| Crystal | Symmetry | System | Functional | Result | lab value |
|---|---|---|---|---|---|
| C22Cl14 | C2/m | - | ωB97X | computed direct gap E_g,dir 6.690 eV | - |
| mercury selenide (HgSe) | Pnma | - | DSH | computed direct gap E_g,dir 2.331 eV | HgSe (F-43m): band gap 0.0 eV (zero-gap material) |
| ordered TlBr0.8I0.2 | C2/m | - | HSE06 | computed direct gap E_g,dir 2.848 eV | - |
| Rb2TeCl4Br2 | I4/mmm | - | HSE06 | computed direct gap E_g,dir 3.325 eV; directionally averaged hole effective mass (harmonic mean) 1.364 mₑ | - |
| barium oxide (BaO) | Pm-3m | in the SrO lattice | B1WC | computed direct gap E_g,dir 2.788 eV | unstrained BaO (NaCl type, Fm-3m): smallest direct gap 3.98 eV (single crystal, 2 K, direct gap at X point) |
| Pb3CdSSe3 | Imm2 | +2% uniaxial strain along [100] | HSE06 | computed direct gap E_g,dir 1.577 eV; directionally averaged hole effective mass (harmonic mean) 0.234 mₑ | - |
| tin bismuth niobium oxide (Sn2BiNbO6) | R3 | uniaxial strain ε = +4.5% along [11-20] | evGW@r2SCAN | computed direct gap E_g,dir 4.151 eV | - |
| wolframite InTaO4 | P2/c | (010)-plane biaxial strain: +2%, cell clamped out of plane | HSE06 | computed direct gap E_g,dir 5.143 eV; median photon energy hν for optical transitions 9.202 eV | - |
| cadmium zinc telluride (CdZn6Te7) | R3m | - | HSE06 | computed direct gap E_g,dir 1.910 eV | - |
| BaSrSTe | R3m | - | DD-r2SCANH+SOC | computed direct gap E_g,dir 3.402 eV | - |
| Y2NOCl | P3m1 | - | PBEsol | computed direct gap E_g,dir 2.882 eV | - |
| R-Nb2O5 | - | uniaxial strain ε = +2.4% along [001] | HSE06 | computed direct gap E_g,dir 4.627 eV; strain-induced change in total energy 3.961 meV atom⁻¹; longitudinal stress in uniaxial tension (+) or compression (−) 3.690 GPa | unstrained Nb2O5 (orthorhombic T-phase, Pbam): band gap 3.42 eV (powder, UV-vis spectroscopy) |